Computed values

* Ti3NbB4 (Cm): DFT-PBEsol ΔHf -0.88 eV/atom
* Ca2La4CoNi3 (Cm), -1% biaxial strain in the (001) plane: HSE12s electronic DOS in a window of about ±0.2 eV centered on the Fermi energy 0.732 states/eV per atom, energy difference ΔE with respect to the unstrained lattice 1.411 meV/atom, mean in-plane stress (negative in compression) -0.877 GPa
* beta-hafnium molybdate (C2/c), (001) in-plane biaxial strain of -2%: r2SCAN+rVV10 calculated direct band gap 3.388 eV
* BaRh2AsP (I4mm): DFT-r2SCAN ρph(300 K) in the ab plane 37.51 μΩ cm, ρc (phonon-limited, 300 K) 48.66 μΩ cm, electron-phonon coupling strength λ 0.534, 300 K electron mean free path 4.004 nm
* Cd5Hg3S8 (P3m1), -3% (0001) biaxial strain, out-of-plane dimension fixed: DFT-r2SCAN lowest q = 0 optical phonon frequency ν_opt (minus sign if imaginary) 12.70 cm^-1
* CaMg2CdO4 (Cmmm), (001) in-plane biaxial strain of +1.5%: DFT-HSE06 calculated E_gap 3.64 eV
* CdSnZn2Te4 (C2/m): DFT-r2SCAN a 14.07 Å, cell length b 4.217 Å, c lattice constant 7.260 Å, density 6.829 g cm⁻³, mean nearest-neighbour distance 2.916 Å, β (conventional cell) 99.99 degrees
* Tl2CdPbBr6 (R3): SevenNet-l3i5 (machine-learned potential) modulus of rigidity (Hill average) 3.25 GPa, E_VRH 9.24 GPa, second-order elastic constant C11 27.13 GPa, second-order elastic constant C12 23.16 GPa, second-order elastic constant C13 15.82 GPa, second-order elastic constant C33 22.46 GPa
* MgHfPtZn (F-43m), under an applied pressure of 10 GPa: PBEsol+SOC lowest q = 0 optical phonon frequency ν_opt (minus sign if imaginary) 117.0 cm^-1
* MgHf2Au3 (P4/mmm): DFT-HSE06 calculated E_gap 0.00 eV
* nickel monosulfide (Fm-3m): DFT-PBEsol incompressibility 158 GPa [expt.: NiS (NiAs type, P63/mmc): bulk modulus 156 GPa (isothermal, powder XRD)]
* Hf2ZrVN4 (P3m1): DFT (LDA) (remark: doubtful: it includes the strain energy of another functional's geometry) ΔHf -2.08 eV/atom
* Ir3CuAl4 (P4/mmm): DFT-r2SCAN (remark: without LO-TO splitting) highest phonon wavenumber at q = 0 (without LO–TO splitting) 442 cm^-1
* Mg3HgO4 (Cmmm): DFT-HSE06 calculated E_gap 2.12 eV
* CsRb4I5 (Immm): PET-OMAD-S (machine-learned potential) ΔHf -1.61 eV/atom
* LaRh2PtB (P4/mmm): RPA@r2SCAN ΔHf -0.72 eV/atom
* Zr2TiS6 (C2/m): LDA+SOC calculated direct band gap 0.406 eV
* delafossite AgInO2 (R-3m), -1.2% uniaxial strain along [1-100]: DFT-HSE06 cell volume per atom 14.7 Å^3/atom [expt.: unstrained AgInO2 (R-3m): volume 14.63 Å³/atom (diffraction)]
* CoCu2In2 (P3m1), under an applied pressure of 16 GPa: HISS electronic DOS in a window of about ±0.2 eV centered on the Fermi energy 0.247 states/eV per atom, spin polarisation in the vicinity of the Fermi level -23.94 %, max. atomic spin moment ms 1.969 μ_B
* LiAg2Al3Te6 (P31m): PET-OMAD-S (machine-learned potential) cell volume per atom 26.2 Å^3/atom
* HgZn4TeS4 (P1): DFT-r2SCAN incompressibility 67 GPa
* Au3LiZn2 (P4/mmm): DFT-PBEsol calculated E_gap 0.00 eV
* CdGe2Br6 (C2/m): DD-RSH-CAM+SOC calculated E_gap 3.83 eV
* Sr2Zn2In2Al3Ga (C2): N12 electronic DOS in a window of about ±0.2 eV centered on the Fermi energy 0.249 states/eV per atom